Calculated properties

crystal  space group  theory  V/N [Å³ per atom]  experimental value
Ca1 O4 Ti2  No. 63  PET-MAD-S 1.6 (machine-learned potential)  11  volume 10.87 Å³/atom (diffraction)